DFT results

## InNi₂Zn (space group P4/mmm, No. 123)
HSEsol results
density of states within about 0.2 eV of the Fermi level: 0.438 states/eV per atom
mean Fermi velocity: 6.120 10⁵ m/s
shear modulus (Hill average): 40.62 GPa
Young's modulus (Hill average): 112.1 GPa
Poisson's ratio (Hill average): 0.380
longitudinal speed of sound in a polycrystal: 4.708 km/s

## K2CdSiTe4 (space group I-42m), +1.2% shear strain between [110] and [001]
DFT (PBEsol) results
computed smallest direct gap: 0.983 eV

## ordered Mg₀.₂₅Zn₀.₇₅Se (space group P-4m2, No. 115)
HSE06 hybrid DFT results
computed band gap: 2.66 eV

## TiHfCAs (space group P63mc)
PET-MAD-S 1.6 (machine-learned potential) results
formation energy: -1.13 eV per atom

## AgSb₃ (space group R-3m, No. 166)
PET-OMat-S (machine-learned potential) results
volume: 26.7 Å³ per atom

## Hf2N2S (space group P-3m1), +1.5% uniaxial strain along [0001]
r2SCAN meta-GGA results
lattice constant a: 3.558 Å
lattice constant c: 6.496 Å
density: 9.725 g/cm³
mean distance to the nearest neighbour: 2.246 Å
shortest distance from S to its first shell of neighbours: 2.819 Å
longest distance from S to its first shell of neighbours: 3.146 Å

## K₃ORb₃S₂ (space group Fmm2, No. 42)
SevenNet-0 (machine-learned potential) results
formation energy: -0.94 eV per atom

## CoMn₃ (space group Pm-3m, No. 221)
PET-OMat-S (machine-learned potential) results
volume: 11.1 Å³ per atom

## Ca₃La₂ (space group R-3m, No. 166), under 6 GPa pressure
HSE06 hybrid DFT results
volume: 33.8 Å³ per atom

## Cu2ZnGeSe2STe (space group P1)
GAM results
formation energy: -0.21 eV per atom

## Ba3SrI4Br4 (space group Pm)
rev-vdW-DF2 results
computed band gap: 3.44 eV

## strontium peroxide (space group Cmcm, No. 63)
TM results
remark: doubtful: it relaxed to a cell whose proportions differ from the given one's by over 8%
volume: 17.1 Å³ per atom
observed: SrO2 (I4/mmm): volume = 13.76 Å³/atom (diffraction)

## GeSi₂ (space group Imm2, No. 44)
DFT (PBEsol) results
remark: without LO-TO splitting
highest zone-center phonon: 478 cm⁻¹

## AgIrTi₄ (space group P4/mmm, No. 123), under 8 GPa pressure
r2SCAN meta-GGA results
lattice constant a: 2.979 Å
lattice constant c: 10.49 Å
density: 8.771 g/cm³
mean distance to the nearest neighbour: 2.708 Å
shortest distance from Ti to its first shell of neighbours: 2.647 Å
longest distance from Ti to its first shell of neighbours: 3.355 Å

## AlAs₃Ga₄N₂ (space group R3m, No. 160), +1% (0001) biaxial strain
r2SCAN meta-GGA results
density of states within about 0.2 eV of the Fermi level: 0.090 states/eV per atom
energy relative to the unstrained cell: 2.033 meV/atom
mean in-plane stress, positive in tension: 1.784 GPa

## MgGeN2 (space group R-3m)
r2SCAN meta-GGA results
volume: 13.9 Å³ per atom

## Ge (space group I4/mmm)
MS1 results
volume: 23.9 Å³ per atom
observed: Ge (Fd-3m): volume = 22.64 Å³/atom (298 K, diffraction)

## F₆GaNaSn (space group P312, No. 149)
PET-MAD-S 1.6 (machine-learned potential) results
bulk modulus: 57 GPa

## CuMgSc₂ (space group P4/mmm, No. 123)
DFT (PBEsol) results
resistivity times mean free path, ρλ (along c): 13.98 10⁻¹⁶ Ω m²
Poisson's ratio (Hill average): 0.286
longitudinal speed of sound in a polycrystal: 5.318 km/s
transverse speed of sound in a polycrystal: 2.914 km/s
elastic Debye temperature: 357.4 K

## Ba₃O₄Pt (space group I4/mmm, No. 139), -1% (001) biaxial strain
DFT (PBEsol) results
computed band gap: 1.60 eV

## gallium telluride (space group R3m, No. 160), constrained to the GaSe lattice
r²SCAN+D3(BJ) results
mean distance to the nearest neighbour: 2.452 Å
mean distance from the Te site to its 3 nearest neighbours: 2.558 Å

## zinc-blende beryllium sulfide, +2% [110] uniaxial strain, lateral dimensions fixed
PET-OMat-S+D3(BJ) (machine-learned potential) results
energy relative to the unstrained cell: 3.398 meV/atom
uniaxial stress, positive in tension: 3.852 GPa

## BrF₆Li (space group R-3m, No. 166)
DFT (PBEsol) results
remark: doubtful: two programs disagree under PBEsol
hole mass (harmonic mean over directions): 1.656 m_e

## MoPt4 (space group I4/m), -0.5% biaxial strain in the (001) plane
HSE06 hybrid DFT results
density of states within about 0.2 eV of the Fermi level: 0.654 states/eV per atom
energy relative to the unstrained cell: 1.018 meV/atom
mean in-plane stress, positive in tension: -2.032 GPa